Computed values

Measurements on unstrained InTaO4 (P2/c) find a highest zone-centre phonon of 829 cm⁻¹ (powder, Raman scattering). PBEsol gives tetragonal InTaO4 (I4_1/a, no. 88) (keeping the BiTaO4 lattice) (remark: without LO-TO splitting) a top zone-centre optical mode of 725 1/cm. HSE06 predicts that trigonal SrZrAu2Zn2 (P-3m1, no. 164) has a mean atomic volume of 21.9 Å^3/atom. HSE06 gives tetragonal Ti2AuH2 (I4/mmm, no. 139) an average DOS within approximately ±0.2 eV of the Fermi level of 0.522 states/eV per atom. optB86b-vdW predicts that trigonal AlSiTe3 (P-31m, no. 162) has a mean atomic volume of 29.1 Å^3/atom. r²SCAN gives cubic Ru4Ni3PdP4 (P-43m, no. 215) a crystallographic density Dx of 8.528 g cm⁻³, a mean distance to the closest neighbouring atom of 2.324 Å, an a-axis length of 5.404 Å, an average distance between Pd and its 4 nearest neighbours of 2.390 Å and an average distance between Ni and its 4 nearest neighbours of 2.324 Å. r2SCAN+D3(BJ)-ATM gives tetragonal Cd4S2SeTe (P-4m2, no. 115) a CBM effective mass of 0.12 m_e. r2SCAN0 gives trigonal Zr3SSe5 (P3m1, no. 156) a calculated bandgap energy of 1.91 eV. rMS-RPBEl predicts that rhombohedral BaPbTe2 (R-3m, no. 166) has a heat of formation of -1.10 eV per atom.